Simulation summary

Ga3Al3N5P [Pmm2] by PET-OMat-S (machine-learned potential) → volume 12 Å³/atom
As4BiS4Sb3 [Cm, monoclinic] by vdW-DF2 → volume 29 Å³/atom
Li-V-Pt compound LiVPt2 [P4/mmm, tetragonal] by TM → volume 13 Å³/atom
C22H12S4 [P-1, triclinic], at 3 gigapascals by PET-MAD-S 1.6+D3(BJ) (machine-learned potential) → volume 9 Å³/atom; vs measured: C22H12S4 (P-1) at ambient pressure: volume = 10.92 Å³/atom (93 K, diffraction)
Ta3MoN2 [P3m1] by GGA-PBEsol → volume 13 Å³/atom
Co2CuSn4 [C2/m] by GGA-PBEsol → volume 20 Å³/atom
yttrium copper silver selenide Y2CuAgSe4 [Pm, monoclinic], under biaxial strain of +1.2% in the (001) plane by MACE-MPA-0 (machine-learned potential) → volume 26 Å³/atom
La-Ru-Ni compound LaRu3Ni2 [P6/mmm, hexagonal] by MACE-MPA-0 (machine-learned potential) → volume 16 Å³/atom